Computed values

Within DFT-PBE, Al2 B1 In1 N4 [P-42m, No. 111] is found to have a ΔEf of -0.67 eV atom⁻¹. Hg5 La1 [P6/mmm, No. 191] was studied in DFT (r2SCAN) (remark: doubtful: it includes the strain energy of another functional's geometry), where its ΔEf equals -0.18 eV atom⁻¹. Fe1 Ni2 Pt1 [Pmmm, No. 47] was studied in DFT (LDA) (remark: doubtful: it includes the strain energy of another functional's geometry), where its ΔEf equals -0.05 eV atom⁻¹. Within BLYP, WRuSi4 [C2/m] is found to have a ΔEf of 0.07 eV atom⁻¹. Within DFT-PBEsol, Fe2 Ni1 Pt1 [P4mm, No. 99] is found to have a ΔEf of -0.09 eV atom⁻¹. Pb1 Se1 Te1 Zn1 [R3m, No. 160] was studied in DFT-PBE, where its ΔEf equals -0.38 eV atom⁻¹. ordered Si0.5Sn0.5 [Pm-3m, No. 221] was studied in SCAN (remark: doubtful: it includes the strain energy of another functional's geometry), where its ΔEf equals 0.69 eV atom⁻¹. In experiments on SrHfO3 (monoclinic), the formation enthalpy is -1783.6 kJ/mol (298 K). cubic SrHfO3 [Pm-3m] was studied in RPBE (remark: doubtful: it includes the strain energy of another functional's geometry), where its ΔEf equals -3.24 eV atom⁻¹. Ce3 Hg1 [I4/mmm, No. 139] was studied in MACE-MPA-0 (machine-learned potential), where its ΔEf equals -0.09 eV atom⁻¹. ordered FeS0.25Te0.75 [P4mm, No. 99] was studied in PBE+D3(BJ), where its ΔEf equals -0.17 eV atom⁻¹. Within DFT-PBEsol, CdZnSnO4 [Pmma] (remark: doubtful: it includes the strain energy of another functional's geometry) is found to have a ΔEf of -1.51 eV atom⁻¹. Within AM05, ZrTi4N5 [R-3m] (remark: doubtful: it includes the strain energy of another functional's geometry) is found to have a ΔEf of -2.03 eV atom⁻¹. Within DFT-PBE, CsBa2 [P63/mmc] (remark: doubtful: it includes the strain energy of another functional's geometry) is found to have a ΔEf of 0.21 eV atom⁻¹. Within PBE+D3(BJ), Au1 Cu3 O2 [R-3m, No. 166] (remark: doubtful: it includes the strain energy of another functional's geometry) is found to have a ΔEf of -0.16 eV atom⁻¹. Within DFT-PBE, Cd2 S2 Se1 Sn1 [Imm2, No. 44] (remark: doubtful: it includes the strain energy of another functional's geometry) is found to have a ΔEf of -0.45 eV atom⁻¹. As measured, ZnO (zincite, P63mc) has a formation enthalpy of -348.3 kJ/mol (298 K). rock salt ZnO was studied in AM05, where its ΔEf equals -1.43 eV atom⁻¹. Experimentally, Cu1 Sb1 Se2 (Pnma) has a formation enthalpy of -98.49 kJ/mol (powder, 298 K, EMF). Cu1 Sb1 Se2 [R3m, No. 160] was studied in DFT-PBEsol (remark: doubtful: it includes the strain energy of another functional's geometry), where its ΔEf equals 0.02 eV atom⁻¹. In3NSb2 [I-4m2] was studied in MACE-MPA-0 (machine-learned potential), where its ΔEf equals 0.15 eV atom⁻¹. Within WC, Al1 As2 Ga2 Sb1 [P3m1, No. 156] is found to have a ΔEf of -0.24 eV atom⁻¹. Within DFT-PBEsol, Mo1 N2 Zr1 [P-3m1, No. 164] is found to have a ΔEf of -1.03 eV atom⁻¹. Measurements on HfO2 (phase not stated) find a formation enthalpy of -271.1 kcal/mol (298 K). Within DFT-PBEsol, polar orthorhombic HfO2 [Pca21, No. 29] (remark: doubtful: it includes the strain energy of another functional's geometry) is found to have a ΔEf of -3.60 eV atom⁻¹. As measured, Ni1 Si2 (Fm-3m) has a formation enthalpy of -94.5 kJ/mol, or -0.326 eV/atom (298 K). Within RPBE, Ni1 Si2 [Fm-3m, No. 225] is found to have a ΔEf of -0.27 eV atom⁻¹. Al2 Ga1 In2 Sb5 [R3m, No. 160] was studied in PET-MAD-S 1.6 (machine-learned potential), where its ΔEf equals -0.23 eV atom⁻¹. Within rev-vdW-DF2, WMo3SSe7 [P3m1] is found to have a ΔEf of -0.69 eV atom⁻¹. Within DFT-PBE, Hg1 K2 Se4 Si1 [I-4, No. 82] is found to have a ΔEf of -0.77 eV atom⁻¹. Pt1 Te4 V1 [P2/m, No. 10] was studied in PBE+D3(BJ), where its ΔEf equals -0.27 eV atom⁻¹. Within DFT-PBEsol, Au2 Br3 [R-3c, No. 167] is found to have a ΔEf of -0.06 eV atom⁻¹. Within DFT-PBE, Hf1 Mn2 V1 [Fm-3m, No. 225] (remark: doubtful: it includes the strain energy of another functional's geometry) is found to have a ΔEf of -0.12 eV atom⁻¹. Within DFT-PBE, Cr1 P8 W3 [Cm, No. 8] is found to have a ΔEf of -0.39 eV atom⁻¹. Be2 Ge1 Li1 Si1 [P4/nmm, No. 129] was studied in DFT-PBE, where its ΔEf equals 0.03 eV atom⁻¹. Ag2 Cu4 Ni1 [I4mm, No. 107] was studied in DFT (r2SCAN) (remark: doubtful: it includes the strain energy of another functional's geometry), where its ΔEf equals 0.07 eV atom⁻¹. In1 S4 Sn1 Ta2 [P-6m2, No. 187] was studied in DFT-PBEsol, where its ΔEf equals -0.93 eV atom⁻¹.